Calculated properties

| crystal | space group | system | theory | remark | result | measured |
|---|---|---|---|---|---|---|
| Ti3TaAl2C2 | P3m1 | on the lattice of Ti3TaIn2C2 | DFT-r2SCAN | - | average nearest-neighbor distance ⟨d_NN⟩ 2.359 angstrom; mean distance d_avg of the 12 nearest atoms from the Al site 3.057 angstrom | - |
| Rh₃Ca₂ | Immm | - | DFT-r2SCAN | - | V/N 20.3 Å3/atom | - |
| NiPb₂F₆ | P-3 | - | rVV10 | - | C33 110.1 GPa; C44 31.46 GPa; highest spin magnetic moment among all atomic sites 1.680 Bohr magnetons; Poisson's ratio (Hill) 0.337; longitudinal wave velocity of the polycrystalline aggregate 3.812 km s⁻¹; aggregate shear-wave velocity V_S 1.888 km s⁻¹ | - |
| TiPd3Zn2 | P4/mmm | - | DFT-PBEsol | - | V/N 14.1 Å3/atom | - |
| MoZrSi₄C₆ | Pmm2 | - | DFT-HSE06 | - | theoretical energy gap 0.00 eV | - |
| CuWTi₂ | P4/mmm | fixed Ti₂WAl cell | DFT-r2SCAN | - | ρλ figure of merit for basal-plane transport 8.243 10⁻¹⁶ Ω m²; ρλ along the c-axis 10.89 10⁻¹⁶ Ω m² | - |
| α-YC₂ | - | (001)-plane biaxial strain: -2% | rev-vdW-DF2 | - | theoretical energy gap 0.00 eV | unstrained YC2 (I4/mmm): band gap 0 eV (a metal, no gap) |
| AuCrZr₂ | Fm-3m | - | WC | - | DOS within ~0.2 eV of E_F 1.030 states/eV per atom; average Fermi velocity 2.821 10⁵ m/s | - |
| SnO | Pmn2₁ | - | r2SCAN+rVV10 | - | lattice parameter along the a axis 3.303 angstrom; b-axis length 5.765 angstrom; ρ_calc 5.880 g cm⁻³; average nearest-neighbor distance ⟨d_NN⟩ 2.118 angstrom; shortest O–neighbor distance in the first coordination shell 2.118 angstrom; longest O bond length in the first coordination shell 2.127 angstrom | SnO (P4/nmm): density 6.45 g/cm³ (given as specific gravity) |
| NiV | P2₁/m | -0.8% uniaxial strain parallel to [010] | r2SCAN+rVV10 | - | theoretical energy gap 0.00 eV | - |
| Li₂CsSb | R-3m | - | MACE-MPA-0+D3(BJ) (machine-learned potential) | - | formation enthalpy -0.57 eV per atom | - |
| BSi₂Bi | I-42d | - | SevenNet-0 (machine-learned potential) | - | formation enthalpy 0.23 eV per atom | - |
| ZnAgSc₄ | P4/mmm | - | rMS-RPBEl | - | DOS within ~0.2 eV of E_F 1.490 states/eV per atom | - |
| CuCa | R-3m | - | rSCAN | - | formation enthalpy -0.10 eV per atom | - |
| AlIrHfCa | F-43m | - | BEEF-vdW | - | G_VRH 52.53 GPa; Young's modulus E in the Hill approximation 137.7 GPa; C11 179.4 GPa; C12 92.04 GPa; C44 59.44 GPa | - |
| GaCu₂Pd | P4/mmm | - | DFT-HSE06 | doubtful: differences from other cells or methods may come from unequal k-meshes, smearings or other settings | min. optical phonon freq. at Γ (imag. as negative) 126.0 cm-1 | - |
| Rb2Li2ThO4 | C2/m | +1.5% biaxial strain in the (010) plane | DFT-HSE06 | - | theoretical energy gap 4.91 eV | - |
| NiVSi | Imma | - | DFT-HSE06 | - | DOS within ~0.2 eV of E_F 0.480 states/eV per atom; G_VRH 141.8 GPa; Young's modulus E in the Hill approximation 353.4 GPa; Poisson's ratio (Hill) 0.246; longitudinal wave velocity of the polycrystalline aggregate 7.972 km s⁻¹; aggregate shear-wave velocity V_S 4.627 km s⁻¹ | - |
| ZnFe₂Ti₃ | P4/mmm | - | SevenNet-l3i5 (machine-learned potential) | - | formation enthalpy -0.41 eV per atom | - |
| B₃AlP₃Sb | Cm | - | DFT-HSE06 | - | min. optical phonon freq. at Γ (imag. as negative) 121.8 cm-1 | - |
| YInSc₅N₇ | R3m | - | DFT-PBEsol | - | V/N 11.8 Å3/atom | - |
| WPtBaO₆ | P312 | - | DD-r2SCANH | - | theoretical energy gap 3.93 eV | - |
| Mg₄Ba₃O₇ | Immm | - | DFT-r2SCAN | - | ρ_calc 4.423 g cm⁻³; average nearest-neighbor distance ⟨d_NN⟩ 2.163 angstrom; lattice parameter along the a axis 3.531 angstrom; b-axis length 4.667 angstrom; c-axis length 28.30 angstrom; mean distance d_avg of the 6 nearest atoms from the Mg site 2.387 angstrom | - |
| MoTiSi₄C₆ | Pmm2 | - | DFT (LDA) | doubtful: it includes the strain energy of another functional's geometry | formation enthalpy -0.04 eV per atom | - |
| BiAu₆In₃Sb₂ | P1 | - | optB88-vdW | doubtful: it includes the strain energy of another functional's geometry | enthalpy of mixing ΔH_mix from the Pm end members InAu₂Sb and InAu₂Bi 2.724 meV atom⁻¹ | - |
| CuCdSi | F-43m | - | SevenNet-l3i5 (machine-learned potential) | - | G_VRH 17.22 GPa; Young's modulus E in the Hill approximation 47.85 GPa; C11 93.43 GPa; C12 61.47 GPa; C44 18.10 GPa; Poisson's ratio (Hill) 0.389 | - |
| NdTeSe₂O | P4/nmm | - | N12 | - | DOS within ~0.2 eV of E_F 0.973 states/eV per atom; spin polarization P close to the Fermi level 83.82 %; highest spin magnetic moment among all atomic sites 2.983 Bohr magnetons | - |
| GeO | P6₃mc | - | r2SCAN+rVV10+SOC | - | V/N 15.7 Å3/atom | - |
| GaRhRuZr | F-43m | - | DFT-HSE06 | - | V/N 15.2 Å3/atom | - |
| rock salt TaC | Fm-3m | - | DFT-PBEsol | - | resistivity ρ at 300 K 15.1 μΩ·cm | resistivity 25 μΩ cm (295 K, handbook value) |
| MnMgC₂O₆ | R-3 | (10-10)-plane biaxial strain: -0.5% | DFT-PBEsol | - | highest spin magnetic moment among all atomic sites 4.335 Bohr magnetons; strain energy 0.292 meV atom⁻¹; average in-plane stress (tensile positive) -0.968 GPa | - |
| Mo₃TaW₂ | P4mm | - | TM | - | V/N 16.0 Å3/atom | - |